* ZnGa2SnN4 in I-42m, temperature: 300: Boltzmann equation in PET-MAD, on a structure that the potential relaxed and DFT didn't mean lattice thermal conductivity at 300 K by the Boltzmann equation in a learned potential 71.49 W/(m K), lattice thermal conductivity in its best direction at 300 K by the Boltzmann equation in a learned potential 72.62 W/(m K), lattice thermal conductivity in its worst direction at 300 K by the Boltzmann equation in a learned potential 69.22 W/(m K), ratio of the best direction's lattice thermal conductivity to the worst's at 300 K by the Boltzmann equation in a learned potential 1.05, mean lattice thermal conductivity with one isotope of each element at 300 K by the Boltzmann equation in a learned potential 83.25 W/(m K), mean width of the phonons, as a share of their frequency, at 300 K by the Boltzmann equation in a learned potential 0.31 %
* RbNaAl2Bi2Sb6 in Pmn21, temperature: 300: Boltzmann equation in PET-MAD, on a structure that the potential relaxed and DFT didn't mean lattice thermal conductivity at 300 K by the Boltzmann equation in a learned potential 0.54 W/(m K), lattice thermal conductivity in its best direction at 300 K by the Boltzmann equation in a learned potential 1.01 W/(m K), lattice thermal conductivity in its worst direction at 300 K by the Boltzmann equation in a learned potential 0.29 W/(m K), ratio of the best direction's lattice thermal conductivity to the worst's at 300 K by the Boltzmann equation in a learned potential 3.52, mean lattice thermal conductivity with one isotope of each element at 300 K by the Boltzmann equation in a learned potential 0.54 W/(m K), mean width of the phonons, as a share of their frequency, at 300 K by the Boltzmann equation in a learned potential 5.21 %
* CdIn2SnP4 in P-42m, temperature: 300: Boltzmann equation in PET-MAD, on a structure that the potential relaxed and DFT didn't mean lattice thermal conductivity at 300 K by the Boltzmann equation in a learned potential 27.82 W/(m K), lattice thermal conductivity in its best direction at 300 K by the Boltzmann equation in a learned potential 28.69 W/(m K), lattice thermal conductivity in its worst direction at 300 K by the Boltzmann equation in a learned potential 27.39 W/(m K), ratio of the best direction's lattice thermal conductivity to the worst's at 300 K by the Boltzmann equation in a learned potential 1.05, mean lattice thermal conductivity with one isotope of each element at 300 K by the Boltzmann equation in a learned potential 29.45 W/(m K), mean width of the phonons, as a share of their frequency, at 300 K by the Boltzmann equation in a learned potential 0.38 %
* BiVO4 in Pbcn, temperature: 300: Boltzmann equation in PET-MAD, on a structure that the potential relaxed and DFT didn't mean lattice thermal conductivity at 300 K by the Boltzmann equation in a learned potential 1.45 W/(m K), lattice thermal conductivity in its best direction at 300 K by the Boltzmann equation in a learned potential 1.76 W/(m K), lattice thermal conductivity in its worst direction at 300 K by the Boltzmann equation in a learned potential 0.93 W/(m K), ratio of the best direction's lattice thermal conductivity to the worst's at 300 K by the Boltzmann equation in a learned potential 1.88, mean lattice thermal conductivity with one isotope of each element at 300 K by the Boltzmann equation in a learned potential 1.45 W/(m K), mean width of the phonons, as a share of their frequency, at 300 K by the Boltzmann equation in a learned potential 5.63 % [measured: BiVO4 (C2/c): thermal conductivity = 1.74 W/(m K) (polycrystal, 96% dense, 295 K, laser flash diffusivity with DSC heat capacity)]